MgCd2SnSe4 in Imm2 was studied in r2SCAN+rVV10, where its density ρ equals 5.074 g/cm^3, its mean nearest-neighbour distance equals 2.672 Å, its cell parameter a equals 7.371 Å, its cell length b equals 7.375 Å, its unit-cell edge length c equals 8.232 Å and its avg. NN distance at the Se site (4 neighbors) equals 2.728 Å.
Be3ZnS2Te2 in P3m1 was studied in DFT-PBEsol, where its density ρ equals 4.401 g/cm^3, its mean nearest-neighbour distance equals 2.256 Å, its cell parameter a equals 3.777 Å, its unit-cell edge length c equals 12.57 Å and its avg. NN distance at the Be site (4 neighbors) equals 2.301 Å.
Within DFT-PBEsol, Co2NiIn3 in I4/mmm (I4/mmm order with 67% unlike pairs) is found to have a density ρ of 9.796 g/cm^3, a mean nearest-neighbour distance of 2.669 Å, a cell parameter a of 4.371 Å and a unit-cell edge length c of 18.49 Å.
La3In2Ge4 in C2/m was studied in DFT-r2SCAN, where its density ρ equals 6.835 g/cm^3, its mean nearest-neighbour distance equals 2.835 Å, its cell parameter a equals 12.11 Å, its cell length b equals 4.336 Å, its unit-cell edge length c equals 9.477 Å and its conventional unit cell angle β equals 113.8 °.
Within r2SCAN+rVV10, AlGa3Sn4S4 in Pm is found to have a density ρ of 4.777 g/cm^3, a mean nearest-neighbour distance of 2.424 Å, a cell parameter a of 6.118 Å, a cell length b of 3.432 Å, a unit-cell edge length c of 14.03 Å and a conventional unit cell angle β of 98.08 °.
Cd3Sn3Se4Te2 in C2/m was studied in DFT-r2SCAN, where its density ρ equals 6.532 g/cm^3, its mean nearest-neighbour distance equals 2.922 Å, its cell parameter a equals 13.23 Å, its cell length b equals 6.030 Å, its unit-cell edge length c equals 8.440 Å and its conventional unit cell angle β equals 107.3 °.
L12 Ni3Sn in Pm-3m was studied in DFT-r2SCAN, where its density ρ equals 9.730 g/cm^3, its mean nearest-neighbour distance equals 2.610 Å, its cell parameter a equals 3.692 Å and its avg. NN distance at the Ni site (12 neighbors) equals 2.610 Å. When it is measured, a = 3.735 Å (diffraction).
Mn7CuN2 in P4/mmm was studied in DFT-PBEsol (remark: doubtful), where its density ρ equals 7.655 g/cm^3, its mean nearest-neighbour distance equals 2.005 Å, its cell parameter a equals 3.687 Å, its unit-cell edge length c equals 7.595 Å and its avg. NN distance at the Cu site (12 neighbors) equals 2.710 Å.
SrCaInN in Cmcm was studied in DFT-r2SCAN, where its density ρ equals 4.365 g/cm^3, its mean nearest-neighbour distance equals 2.566 Å, its cell parameter a equals 3.650 Å, its cell length b equals 21.53 Å, its unit-cell edge length c equals 4.968 Å and its avg. NN distance at the In site (2 neighbors) equals 2.901 Å.
Within DFT-r2SCAN, Co2Rh3NiAl6 in Pm is found to have a density ρ of 7.237 g/cm^3, a mean nearest-neighbour distance of 2.490 Å, a cell parameter a of 6.567 Å, a cell length b of 2.910 Å, a unit-cell edge length c of 8.258 Å and a conventional unit cell angle β of 109.8 °.
Within DFT-r2SCAN, Ga3Al2P3As2 in R3m is found to have a density ρ of 3.945 g/cm^3, a mean nearest-neighbour distance of 2.381 Å, a cell parameter a of 3.919 Å, a unit-cell edge length c of 48.03 Å and an avg. NN distance at the Ga site (4 neighbors) of 2.398 Å.
Within DFT-r2SCAN, GeSnSTe in I-4m2 is found to have a density ρ of 5.591 g/cm^3, a mean nearest-neighbour distance of 2.809 Å, a cell parameter a of 5.962 Å, a unit-cell edge length c of 11.73 Å and an avg. NN distance at the Ge site (6 neighbors) of 2.969 Å.
Mg3Ga3Si2SbO14 in P321 was studied in DFT-HSE06, where its density ρ equals 4.446 g/cm^3, its mean nearest-neighbour distance equals 1.782 Å, its cell parameter a equals 7.821 Å, its unit-cell edge length c equals 4.823 Å and its avg. NN distance at the Mg site (8 neighbors) equals 2.430 Å.
SnSbSe in Pnna was studied in r2SCAN+rVV10, where its density ρ equals 5.268 g/cm^3, its mean nearest-neighbour distance equals 2.650 Å, its cell parameter a equals 5.719 Å, its cell length b equals 11.43 Å, its unit-cell edge length c equals 12.33 Å and its avg. NN distance at the Sb site (3 neighbors) equals 2.850 Å.
Mn4NO in I4_1md was studied in DFT-PBEsol (remark: not the ground state), where its density ρ equals 6.893 g/cm^3, its mean nearest-neighbour distance equals 1.850 Å, its cell parameter a equals 6.399 Å, its unit-cell edge length c equals 5.878 Å and its avg. NN distance at the Mn site (3 neighbors) equals 1.960 Å.
Within DFT-PBEsol, PbHg5Se6 in C2/m is found to have a density ρ of 9.848 g/cm^3, a mean nearest-neighbour distance of 2.841 Å, a cell parameter a of 7.034 Å, a cell length b of 12.17 Å, a unit-cell edge length c of 7.034 Å and a conventional unit cell angle β of 109.4 °.
CsCd4Bi3 in P4/mmm was studied in DFT-r2SCAN, where its density ρ equals 7.320 g/cm^3, its mean nearest-neighbour distance equals 3.120 Å, its cell parameter a equals 4.847 Å, its unit-cell edge length c equals 11.68 Å and its avg. NN distance at the Cd site (9 neighbors) equals 3.300 Å.
CuS in R3m was studied in DFT-r2SCAN, where its density ρ equals 4.609 g/cm^3, its mean nearest-neighbour distance equals 2.232 Å, its cell parameter a equals 3.594 Å, its unit-cell edge length c equals 46.18 Å and its avg. NN distance at the Cu site (4 neighbors) equals 2.239 Å. Experimentally, CuS (covellite, P63/mmc) has a density of 4.7 g/cm³ (specific gravity of mineral).
Within DFT-HSE06, K4BeAsP in R3m is found to have a density ρ of 1.922 g/cm^3, a mean nearest-neighbour distance of 2.771 Å, a cell parameter a of 5.638 Å, a unit-cell edge length c of 25.54 Å and a mean distance between the K site and its first-shell neighbors of 3.814 Å.
1T-NbTe2 in P-3m1 was studied in r2SCAN+D3(BJ), where its density ρ equals 7.187 g/cm^3, its mean nearest-neighbour distance equals 2.795 Å, its cell parameter a equals 3.686 Å, its unit-cell edge length c equals 6.836 Å and its minimum Nb–neighbor distance d_min equals 2.795 Å. In the lab, NbTe2 (C2/m) shows a density of 7.62 g/cm³. In the lab, NbTe2 (P-3m1) shows a = 3.66 Å (nanostructure).
Within rev-vdW-DF2, WNbS4 in P-6m2 is found to have a density ρ of 6.033 g/cm^3, a mean nearest-neighbour distance of 2.445 Å, a cell parameter a of 3.244 Å, a unit-cell edge length c of 12.23 Å and an avg. NN distance at the Nb site (6 neighbors) of 2.459 Å.
Ti4B2SnPb in P2/m was studied in DFT-r2SCAN, where its density ρ equals 6.824 g/cm^3, its mean nearest-neighbour distance equals 2.417 Å, its cell parameter a equals 5.674 Å, its cell length b equals 3.271 Å, its unit-cell edge length c equals 7.317 Å and its conventional unit cell angle β equals 105.0 °.
ZrGa6 in Fm-3m was studied in DFT-r2SCAN, where its density ρ equals 6.502 g/cm^3, its mean nearest-neighbour distance equals 2.844 Å, its cell parameter a equals 8.044 Å and its avg. NN distance at the Ga site (10 neighbors) equals 2.844 Å.
Within DFT-r2SCAN, SnSeS in P2/m is found to have a density ρ of 4.957 g/cm^3, a mean nearest-neighbour distance of 2.460 Å, a cell parameter a of 4.930 Å, a cell length b of 4.103 Å, a unit-cell edge length c of 7.619 Å and a conventional unit cell angle β of 92.81 °.
BaSrAu2S2F2 in P4mm was studied in DFT-PBEsol, where its density ρ equals 7.842 g/cm^3, its mean nearest-neighbour distance equals 2.571 Å, its cell parameter a equals 4.135 Å, its unit-cell edge length c equals 8.931 Å and its avg. NN distance at the Au site (4 neighbors) equals 2.664 Å.
NaLiNb2Te4 in P-3m1 was studied in DFT-PBEsol, where its density ρ equals 6.455 g/cm^3, its mean nearest-neighbour distance equals 2.844 Å, its cell parameter a equals 3.736 Å, its unit-cell edge length c equals 15.45 Å and its avg. NN distance at the Te site (6 neighbors) equals 2.900 Å.
wurtz-stannite Ag2HgGeS4 was studied in DFT-r2SCAN, where its density ρ equals 5.541 g/cm^3, its mean nearest-neighbour distance equals 2.341 Å, its cell parameter a equals 7.814 Å, its cell length b equals 7.084 Å, its unit-cell edge length c equals 6.683 Å and its avg. NN distance at the S site (4 neighbors) equals 2.478 Å. In the lab, it shows a = 8.025, b = 6.868, c = 6.596 Å (on the paper's own axes). In the lab, Ag2HgGeS4 (orthorhombic) shows a density of 5.629 g/cm³ (X-ray density).
Within DFT-r2SCAN, TiW2Mo4Al in R3m (R3m order with 75% unlike pairs) is found to have a density ρ of 10.99 g/cm^3, a mean nearest-neighbour distance of 2.693 Å, a cell parameter a of 4.464 Å and a unit-cell edge length c of 43.40 Å.
CaZr2Mo in P4/mmm was studied in DFT-r2SCAN, where its density ρ equals 5.209 g/cm^3, its mean nearest-neighbour distance equals 2.972 Å, its cell parameter a equals 3.382 Å, its unit-cell edge length c equals 8.875 Å and its avg. NN distance at the Ca site (14 neighbors) equals 3.754 Å.
Within r2SCAN+D3(BJ), Ta2Mo2S7Te in P3m1 is found to have a density ρ of 6.420 g/cm^3, a mean nearest-neighbour distance of 2.463 Å, a cell parameter a of 3.291 Å, a unit-cell edge length c of 24.98 Å and an avg. NN distance at the Mo site (6 neighbors) of 2.492 Å.
Nb8Al in I4/mmm was studied in DFT-r2SCAN, where its density ρ equals 7.985 g/cm^3, its mean nearest-neighbour distance equals 2.829 Å, its cell parameter a equals 9.765 Å, its unit-cell edge length c equals 3.360 Å and its avg. NN distance at the Al site (8 neighbors) equals 2.831 Å.
Al2SeS in P-6m2 was studied in r2SCAN+D3(BJ), where its density ρ equals 2.947 g/cm^3, its mean nearest-neighbour distance equals 2.373 Å, its cell parameter a equals 3.647 Å, its unit-cell edge length c equals 16.14 Å and its avg. NN distance at the Al site (4 neighbors) equals 2.423 Å.